DFT results

Formula, Symmetry, Theory, Result, experiment
CdZnSe₂, R3m, DFT-HSE06, calculated E_g 1.6 eV, "CdZnSe2 (alloy, F-43m): band gap = 2.1 eV (experimental value quoted from Adachi's 2009 compilation)"
Al4AsP3, P-43m, DFT-PBE, Vickers hardness (empirical model) 6.837 GPa; polycrystalline longitudinal elastic wave velocity v_l 7.228 km s⁻¹; polycrystalline transverse sound velocity 4.123 km s⁻¹; θ_D from elastic constants 490.7 K, -